Calculated properties

compound & symmetry & functional & computed electronic band gap [eV] & experiment \\
\hline
Pb$_3$GeO$_4$ & I4mm & HLE16 & 2.4 & - \\
AgInTe2 & I-42d & DFT-HSE06 & 1.0 & band gap 0.96 eV \\